Crystal & Space group & Case & expt. & Method & Remark & Result \\
\hline
TiO$_2$ (titanium dioxide) & P3$_1$21, no. 152 & - & TiO2 (P42/mnm): volume = 10.41 Å³/atom (diffraction) & PBE & - & cell volume per atom 20.1 A^3/atom \\
FeCo6Ni & Pm & - & - & PBE & - & total magnetic moment per atom 1.60 μB/atom \\
Zn$_7$S$_4$Se$_3$ & R3m, no. 160 & R3m order with 29% unlike pairs & - & LDA & - & formation energy from the elements -0.82 eV per atom \\
gamma titanium aluminide & - & +1% uniaxial strain along [100] & - & PBE & - & near-Fermi-level density of states (DOS, window half-width ≈ 0.2 eV) 0.908 states/eV per atom; average Fermi velocity 3.685 10⁵ m/s; E$_{strain}$ 0.905 meV atom⁻¹; uniaxial stress (tension positive) 1.542 GPa \\
ZrCu & Cm, no. 8 & -1.2% biaxial strain in the (100) plane & - & MACE-MPA-0 (machine-learned potential) & - & E$_{strain}$ 1.099 meV atom⁻¹; mean in-plane stress σ$_∥$ (positive = tensile) -0.835 GPa \\
NaLiPdH4 & I-4m2 & - & - & PBE & - & cell volume per atom 11.6 A^3/atom \\
Mo1 O8 Ti1 V2 & Cm & - & - & HSE06 & - & total magnetic moment per atom 0.33 μB/atom \\
TaTiGeSi$_3$ & C222, no. 21 & -3% biaxial strain in the (010) plane & - & r2SCAN & - & distance from Ti to its farthest first-shell neighbor 3.223 Å; strain perpendicular to the (010) plane 1.229 % \\
SnGe$_2$STe$_2$ & Cm, no. 8 & +2% uniaxial strain along [010] & - & PBE & - & m$_e$* 0.35 mₑ \\
PbHgTe$_2$ & P4/mmm, no. 123 & - & - & PBEsol & - & cell volume per atom 30.3 A^3/atom \\
MnHfSr$_2$O$_6$ & P4/mmm, no. 123 & -3% uniaxial strain along [001] & - & PET-OMat-S (machine-learned potential) & not the ground state & E$_{strain}$ 11.56 meV atom⁻¹; uniaxial stress (tension positive) -9.845 GPa \\
TiBi$_2$MgO$_6$ & R3, no. 146 & +0.8% biaxial strain in the (0001) plane & - & LDA & - & E$_{strain}$ 1.351 meV atom⁻¹; mean in-plane stress σ$_∥$ (positive = tensile) 2.562 GPa \\
NbTaO$_5$ & P2/m, no. 10 & - & - & optB88-vdW & - & theoretical E$_{gap}$ 2.61 eV \\
HgZnGaSb2 & P2/m & - & - & PBE & - & near-Fermi-level density of states (DOS, window half-width ≈ 0.2 eV) 0.418 states/eV per atom \\
ZnNiLa$_2$Sb$_4$ & P$\bar{4}$m2, no. 115 & at 8 GPa & - & r2SCAN & - & near-Fermi-level density of states (DOS, window half-width ≈ 0.2 eV) 0.285 states/eV per atom \\
nickeline (nickel arsenide) & - & -3% biaxial strain in the (0001) plane & - & PBEsol & - & strain perpendicular to the (0001) plane 3.249 % \\
cubic strontium titanate & Pm$\bar{3}$m, no. 221 & -4.5% biaxial strain in the (001) plane, other dimensions held & unstrained SrTiO3 (cubic perovskite, Pm-3m): highest zone-centre phonon = 546 cm⁻¹ (earlier experimental reports) & PBE & without LO-TO splitting & highest phonon wavenumber at q = 0 (without LO–TO splitting) 652 1/cm \\
NbO$_2$ (niobium dioxide) & C2/m, no. 12 & +2.4% biaxial strain in the (100) plane & unstrained NbO2 (I41/a): band gap = 0.88 eV & AM05 & - & theoretical E$_{gap}$ 0.00 eV \\
Pb$_2$GeSiO$_8$ & P3, no. 143 & - & - & PBEsol & - & theoretical minimum direct band gap 1.354 eV \\
alpha-beryllium chloride & - & - & - & r2SCAN+rVV10 & - & hole effective mass (harmonic mean over directions) 2.788 mₑ \\
Re$_3$B & Cmcm, no. 63 & -2.25% biaxial strain in the (001) plane & unstrained Re3B (Cmcm): volume = 12.21 Å³/atom (diffraction) & CHGNet 0.3.0 (machine-learned potential) & - & cell volume per atom 12.5 A^3/atom \\
PdCo$_2$Fe$_2$ & I4mm, no. 107 & +0.75% biaxial strain in the (100) plane & - & LDA & - & near-Fermi-level density of states (DOS, window half-width ≈ 0.2 eV) 0.840 states/eV per atom; spin polarization P close to the Fermi level -32.27 %; largest local magnetic moment (spin contribution) 2.635 Bohr magnetons; E$_{strain}$ 1.245 meV atom⁻¹; mean in-plane stress σ$_∥$ (positive = tensile) 2.441 GPa \\
Na2HCl & R-3m & -2.4% biaxial strain in the (0001) plane, other dimensions held & - & PBEsol & - & avg. NN distance r$_{NN}$ 2.542 Å; shortest H–neighbor distance in the first coordination shell 2.487 Å; distance from H to its farthest first-shell neighbor 2.487 Å \\
GeHf$_3$C$_3$Sn & P3m1, no. 156 & - & - & PET-OMat-S (machine-learned potential) & - & cell volume per atom 18.2 A^3/atom \\
MoSSe & P$\bar{6}$m2, no. 187 & -0.5% uniaxial strain along [11-20] & - & optB88-vdW & doubtful & m$_e$* 0.66 mₑ \\
Ti$_2$WHfSi$_4$ & Pm, no. 6 & - & - & PBEsol & - & near-Fermi-level density of states (DOS, window half-width ≈ 0.2 eV) 0.545 states/eV per atom \\
BiLi$_4$Ag$_2$Sb & P4/nmm, no. 129 & -0.5% uniaxial strain along [100] & - & PBEsol & - & near-Fermi-level density of states (DOS, window half-width ≈ 0.4 eV) 0.177 states/eV per atom; E$_{strain}$ 0.102 meV atom⁻¹; uniaxial stress (tension positive) -0.381 GPa \\
SnCdO$_2$ & P4mm, no. 99 & - & - & LDA & - & formation energy from the elements -1.06 eV per atom \\
ZrTi7Si8 & Pmmm & - & - & vdW-DF2 & - & near-Fermi-level density of states (DOS, window half-width ≈ 0.4 eV) 0.670 states/eV per atom \\
ilmenite zinc metastannate & - & -0.5% biaxial strain in the (10-10) plane & - & rigid-ion Morse (force field) & - & cell volume per atom 11.1 A^3/atom \\
AlGaInSb$_3$ & P3m1, no. 156 & +3.6% uniaxial strain along [11-20] & - & MACE-MPA-0 (machine-learned potential) & - & E$_{strain}$ 7.082 meV atom⁻¹; uniaxial stress (tension positive) 1.931 GPa \\
ZnAgPt$_6$ & P4/mmm, no. 123 & -0.5% uniaxial strain along [100] & - & PET-OMAD-S (machine-learned potential) & - & cell volume per atom 14.9 A^3/atom \\